Simulation summary

crystal	symmetry	case	method	volume [Å³/atom]	experiment
molybdenum chromium antimonide (MoCrSb₄)	P2/m	-	PET-OMat-S (machine-learned potential)	23	-
ordered Sn₀.₅Ge₀.₅Se	Cm	-	PBEsol	24	-
SnGeSi2O8	Immm	+2% uniaxial strain along [100]	rigid-ion Morse (force field)	10	-
TaSiC₂	P3m1	P3m1 order with 25% unlike pairs	PET-OMAD-S (machine-learned potential)	12	-
NbW2Mo	P2/m	-1% biaxial strain in the (001) plane	PBE	16	-
palmierite-type Sr₃P₂O₈	-	-0.8% biaxial strain in the (0001) plane	LDA	12	unstrained Sr3P2O8 (R-3m): volume = 12.69 Å³/atom (diffraction)
TiTaRuCo intermetallic	P4mm	+2% biaxial strain in the (110) plane	MACE-MPA-0 (machine-learned potential)	15	-
lithium strontium tantalum sulfide (Li₂SrTa₂S₇)	I4/mmm	at 2 GPa	PBE	20	-